Calculated properties

rev-vdW-DF2 run on cubic AuInPd (space group F-43m) finished: electronic DOS in a window of about ±0.4 eV centered on the Fermi energy = 0.459 states/eV per atom
PET-OMat-S+D3(BJ) (machine-learned potential) run on wurtzite CdS (space group P63mc) finished: frequency of the lowest Γ-point optical mode (negative values denote imaginary frequencies) = 40.42 cm^-1, average lattice thermal conductivity at 300 K = 12.93 W/mK, κ_L (⊥ c, 300 K) = 12.24 W/mK, κ_ph ∥ c at 300 K = 14.29 W/mK, isotropic average of the lattice thermal conductivity tensor at 300 K in the absence of isotopic disorder = 13.57 W/mK [measured: thermal conductivity = 0.2 W/(cm K), or 20 W/(m K) (300 K), thermal conductivity = 14 W/(m K) (greenockite, in the basal plane), thermal conductivity = 0.2 W/(cm K) (wurtzite, along c)]
r2SCAN meta-GGA run on TiNbMo3 (space group R3m) finished: ρ = 8.842 g/cm3, mean nearest-neighbour (NN) spacing = 2.701 angstrom, a = 4.445 angstrom, length of lattice vector c = 14.11 angstrom, ⟨d_NN⟩ (Ti site, 14-fold coordination) = 2.937 angstrom
CAM-B3LYP run on Mg2Zn3S3Te2 (space group R3m), +1% uniaxial strain along [1-100] (remark: doubtful: the k-mesh, or the interpolation on it, may be too coarse) finished: calculated band gap = 4.87 eV
HISS run on w-BN (space group P63mc) finished: calculated band gap = 7.28 eV [measured: BN (phase not stated): band gap = 6.0 eV]
GGA-PBEsol run on monoclinic Sr2AlTaO6 (space group C2/m) finished: cell volume per atom = 11.7 Å³ per atom
HSE06 hybrid DFT run on tetragonal Ga2ZnGeN4 (space group I-4) finished: frequency of the lowest Γ-point optical mode (negative values denote imaginary frequencies) = 184.9 cm^-1
DFT-LDA run on tetragonal Ta5Hg (space group P4/mmm), in the Zr5Hg lattice finished: electronic DOS in a window of about ±0.2 eV centered on the Fermi energy = 1.187 states/eV per atom
PBEsol+D3(BJ) run on cubic SrCl2, -2.4% [110] uniaxial strain finished: cell volume per atom = 26.5 Å³ per atom [measured: unstrained SrCl2 (Fm-3m): volume = 28.30 Å³/atom (diffraction)]
SevenNet-0 (machine-learned potential) run on HfTaAl2 (space group Cmmm), on the lattice of TiTaAl2 finished: frequency of the lowest Γ-point optical mode (negative values denote imaginary frequencies) = 49.15 cm^-1
r2SCAN meta-GGA run on tetragonal AgCoB (space group P4/nmm), in the MgCoB lattice finished: electronic DOS in a window of about ±0.2 eV centered on the Fermi energy = 0.435 states/eV per atom, direction-averaged ω_p = 4.889 eV, intraband plasma energy for polarisation parallel to the basal plane = 4.948 eV, c-axis Drude plasma frequency = 4.768 eV, ⟨ρλ⟩ (orientational average) = 10.73 10⁻¹⁶ Ω m², ρλ figure of merit for basal-plane transport = 10.66 10⁻¹⁶ Ω m²
DFT-LDA run on monoclinic Cu2ZnSnS2Se2 (space group C2) finished: cell volume per atom = 20.4 Å³ per atom
r2SCAN meta-GGA run on trigonal Cd6S5Se (space group P3m1) finished: cell volume per atom = 25.9 Å³ per atom
r²SCAN+SOC run on tetragonal IrCu (space group P4/nmm) finished: electronic DOS in a window of about ±0.2 eV centered on the Fermi energy = 0.692 states/eV per atom, mean carrier speed at the Fermi energy = 3.247 10⁵ m/s
DFT-LDA run on tetragonal Zn3S2Te (space group I-4m2) (remark: without LO-TO splitting) finished: top zone-centre optical mode = 331 cm^-1
GGA-PBEsol run on C54 NbSi2 finished: calculated band gap = 0.00 eV [measured: NbSi2 (P6222): band gap = 0 eV (a metal, no gap)]